Computed values

VTa4MoC6 (space group P-3m1)
functional: HISS
calculated energy gap: 0.0 eV

LiZnP (space group F-43m), at 3 GPa
functional: ωB97X
calculated energy gap: 6.2 eV
measured: LiZnP (F-43m) at ambient pressure: band gap = 2.04 eV (optical measurement at room temperature)

Rb₂Na₂HgAs₂ (space group R3̄m)
functional: DD-r2SCANH
calculated energy gap: 1.8 eV

Cs₂SiAsP (space group Ima2)
functional: r2SCAN+D4
calculated energy gap: 1.5 eV

CsGaSbH (space group P3m1)
functional: WC
calculated energy gap: 0.6 eV

FeSi-type RuSi (space group P213), -2% biaxial strain in the (111) plane
functional: PBE0
remark: doubtful
calculated energy gap: 1.3 eV
measured: unstrained RuSi (P213): band gap = 0.26 eV (electrical transport)

SrCa2LiN (space group P4/mmm), on the lattice of SrCa2AgN
functional: r2SCAN
calculated energy gap: 0.0 eV

Cs₂KAlCl₆ (space group Fm3̄m)
functional: r2SCAN
calculated energy gap: 5.4 eV

MgAuCuSn (space group F-43m)
functional: HSE06
calculated energy gap: 0.0 eV

CsNa₂Sc₃Se₆ (space group Cm)
functional: LDA
calculated energy gap: 1.3 eV

Mo₃WIr₂Ni₂ (space group Fmm2)
functional: LDA
calculated energy gap: 0.0 eV

HfSiC₂ (space group R3m)
functional: PBEsol
calculated energy gap: 1.2 eV